PbHfSi4N8 (space group Pm, monoclinic) by HSE06 -> calculated lowest direct band-gap energy E_dir 2.256 eV
ordered Sn0.25Ge0.75S (space group Pm, monoclinic) by GW (G0W0 from PBE) (remark: doubtful: the gap is so narrow that the bands may be crossed or inverted) -> calculated lowest direct band-gap energy E_dir 0.117 eV; vs expt.: Sn0.25Ge0.75S (Pnma): smallest direct gap = 1.43 eV (nanostructure, diffuse reflectance)
ordered In0.5Ga0.5P0.5As0.5 (space group Pm, monoclinic) by r²SCAN+D3(BJ) -> calculated lowest direct band-gap energy E_dir 0.902 eV
MgCd2HgTe4 (space group Cm) by PBE0@PBE -> calculated lowest direct band-gap energy E_dir 1.933 eV
Zr2LaNaO6 (space group P4/mmm, tetragonal), 6 GPa by r2SCAN -> calculated lowest direct band-gap energy E_dir 3.922 eV
GaInO3 (space group R32, rhombohedral), -2.25% isotropic strain within the (10-10) plane by PBEsol -> calculated lowest direct band-gap energy E_dir 1.657 eV; vs expt.: unstrained GaInO3 (β-Ga2O3 type, C2/m): band gap = 3.3 eV (approximate)
Ti2Sn3O10 (space group P42/mnm) by PBEsol -> calculated lowest direct band-gap energy E_dir 1.599 eV
Al3Ga2BN6 (space group P3m1, trigonal) by PBE0@PBE -> calculated lowest direct band-gap energy E_dir 4.806 eV
ordered AlTe0.25Se0.5S0.25 (space group P3m1, trigonal), -1.5% isotropic strain within the (0001) plane by LDA -> calculated lowest direct band-gap energy E_dir 1.287 eV
hexagonal Na3Sb, +2% axial strain in the [1-100] direction by r2SCAN -> calculated lowest direct band-gap energy E_dir 0.934 eV; vs expt.: unstrained Na3Sb (α, P63/mmc): band gap = 1.1 eV
ordered In0.75Al0.25P (space group Amm2, orthorhombic), -1% axial strain in the [010] direction by PBE -> calculated lowest direct band-gap energy E_dir 0.974 eV; vs expt.: In0.75Al0.25P (alloy, P63mc): band gap = 2.05 eV (nanostructure, 300 K, cathodoluminescence)
MnTe (space group P63/mmc), +1.5% biaxial strain in the (11-20) plane by r2SCAN (remark: doubtful: the gap is so narrow that the bands may be crossed or inverted) -> calculated lowest direct band-gap energy E_dir 0.785 eV; vs expt.: unstrained MnTe (NiAs type, P63/mmc): smallest direct gap = 1.3 eV (approximate)
C (space group Fd-3m), +0.5% biaxial strain in the (111) plane by r²SCAN+D3(BJ) -> calculated lowest direct band-gap energy E_dir 5.776 eV; vs expt.: unstrained C (diamond, Fd-3m): smallest direct gap = 7.02 eV (single crystal, 295 K, reflectance)
SnZrO4 (space group Cmmm, orthorhombic) by GW (G0W0 from PBE) -> calculated lowest direct band-gap energy E_dir 3.895 eV
ordered Mg0.5Zn0.5Al2O4 (space group F-43m, cubic) by PBE0@PBE -> calculated lowest direct band-gap energy E_dir 6.889 eV
YGa3N4 (space group P3m1, trigonal) by GW (G0W0 from PBE) -> calculated lowest direct band-gap energy E_dir 2.542 eV
ordered Cd0.5Hg0.5S (space group P-4m2, tetragonal), +2% axial strain along [110] at fixed cross-section by TPSS -> calculated lowest direct band-gap energy E_dir 0.410 eV
TaScO4 (space group P21/c, monoclinic), -3.6% isotropic strain within the (001) plane by PBE -> calculated lowest direct band-gap energy E_dir 4.004 eV
SnZn3Zr4O12 (space group Im-3), on the lattice of SnZn3Ti4O12 by HSE06 -> calculated lowest direct band-gap energy E_dir 4.678 eV
LuOCl (space group P4/nmm, tetragonal), constrained to the LaOCl lattice by HSE06@PBE -> calculated lowest direct band-gap energy E_dir 5.946 eV
ordered Cd0.5Zn0.5F2 (space group Cmmm, orthorhombic), -3% axial strain along [100] at fixed cross-section by rSCAN -> calculated lowest direct band-gap energy E_dir 3.796 eV
3R-MoSe2, under biaxial strain of -3% in the (0001) plane, other dimensions fixed by GFN1-xTB (tight binding) (remark: doubtful: it relaxed to a cell whose proportions differ from the given one's by over 8%) -> calculated lowest direct band-gap energy E_dir 1.526 eV; vs expt.: unstrained MoSe2 (P63/mmc): smallest direct gap = 1.47 eV (single crystal, optical absorption)
half-Heusler ScPdSb (space group F-43m), +0.75% biaxial strain in the (110) plane by PBE -> calculated lowest direct band-gap energy E_dir 1.092 eV
Zn4ScNaN4 (space group P2/m, monoclinic) by HSE06 -> calculated lowest direct band-gap energy E_dir 2.088 eV
ScBiSTe2 (space group R3m, rhombohedral) by GW (G0W0 from PBE) -> calculated lowest direct band-gap energy E_dir 0.904 eV
willemite-II Si3N4 by PBE+D3(BJ) -> calculated lowest direct band-gap energy E_dir 4.222 eV; vs expt.: Si3N4 (Fd-3m): band gap = 4.85 eV (powder, soft X-ray emission and absorption)
orthorhombic perovskite NbKO3 by GW (G0W0 from PBE) -> calculated lowest direct band-gap energy E_dir 4.499 eV
CsCu2Cl3 (space group Cmcm) by rev-vdW-DF2 -> calculated lowest direct band-gap energy E_dir 1.662 eV; vs expt.: CsCu2Cl3 (Cmcm): optical gap = 4.33 eV (film, 90 K, optical absorption)
AuCl (space group P42/ncm, tetragonal) by GLLB-SC -> calculated lowest direct band-gap energy E_dir 3.079 eV
ordered In0.25Ga0.75Se0.5S0.5 (space group P3m1, trigonal) by HSE06@PBE -> calculated lowest direct band-gap energy E_dir 1.477 eV
AlSc2N3 (space group Immm, orthorhombic), under biaxial strain of +3% in the (001) plane, other dimensions fixed by r²SCANh -> calculated lowest direct band-gap energy E_dir 2.848 eV
Zn2Cd3MgS6 (space group P3m1, trigonal), +1.5% axial strain in the [1-100] direction by PBE -> calculated lowest direct band-gap energy E_dir 1.317 eV